We ran PET-OMat-S (machine-learned potential) on SrTiNi2Sb2 (space group R3m, #160) and found that its bulk modulus B is 71 GPa.

When Zr12MnCoTe4 (space group P-62m, #189) is calculated with AM05 (remark: doubtful: it includes the strain energy of another functional's geometry), the formation enthalpy is -0.60 eV per atom.

When AlAsO4 (space group I-4, #82) (uniaxial strain ε = -1% along [001]) is calculated with DFT-PBEsol, the unit cell dimension a is 5.142 Å, the cell length c is 7.489 Å, the calculated density is 2.783 g/cc, the mean nearest-neighbor separation is 1.706 Å, the smallest first-neighbour distance of arsenic is 1.696 Å and the longest As–X distance (X = first-shell neighbor) is 1.696 Å. Experimentally, unstrained AlAsO4 (trigonal, P3121) has a density of 3.25 g/cm³ (298 K).

When Pb2ZrSnO6 (space group Pmm2, #25) (uniaxial strain ∥ [100]: +1.5%, transverse dimensions constant) is calculated with mBJ, the electron band mass is 0.39 m₀.

We ran PET-MAD-S 1.6 (machine-learned potential) on SiGe (space group R-3m, #166) and found that its bulk modulus B is 78 GPa.

When Ba2HfSnTe6 (space group P-3m1, #164) (at 3 GPa) is calculated with DFT-PBEsol, the density of states N(E) averaged over approximately E_F ± 0.2 eV is 0.435 states/eV per atom.

We ran RPBE on AlBN2 (space group P3m1) (-2% uniaxial strain along [11-20]) and found that its theoretical lowest direct band-gap energy E_dir is 5.044 eV.

When a freestanding sheet of AlN is calculated with revPBE+D3, the harmonic mean of the directional hole effective masses is 1.485 m₀.

When Pb2ZrTiO6 (space group Pmm2, #25) (biaxially strained by +1.6% in the (001) plane) is calculated with DFT-PBEsol, the E_strained − E_unstrained is 4.018 meV/atom and the avg. in-plane stress (+ = tension) is 3.215 GPa.

We ran MACE-MPA-0 (machine-learned potential) on rutile TiO2 (space group P42/mnm, #136) (biaxially strained by +1% in the (001) plane) and found that its cell volume per atom is 10.8 Å³/atom. Experimentally, unstrained TiO2 (P42/mnm) has a volume of 10.41 Å³/atom (diffraction).

We ran PET-OMat-S (machine-learned potential) on IrRhCu6 (space group P-6m2, #187) (biaxially strained by +1.6% in the (0001) plane) and found that its avg. in-plane stress (+ = tension) is 4.454 GPa.

When AgInSn2 (space group P-6m2, #187) is calculated with DFT (LDA) (remark: doubtful), the density of states N(E) averaged over approximately E_F ± 0.2 eV is 0.418 states/eV per atom.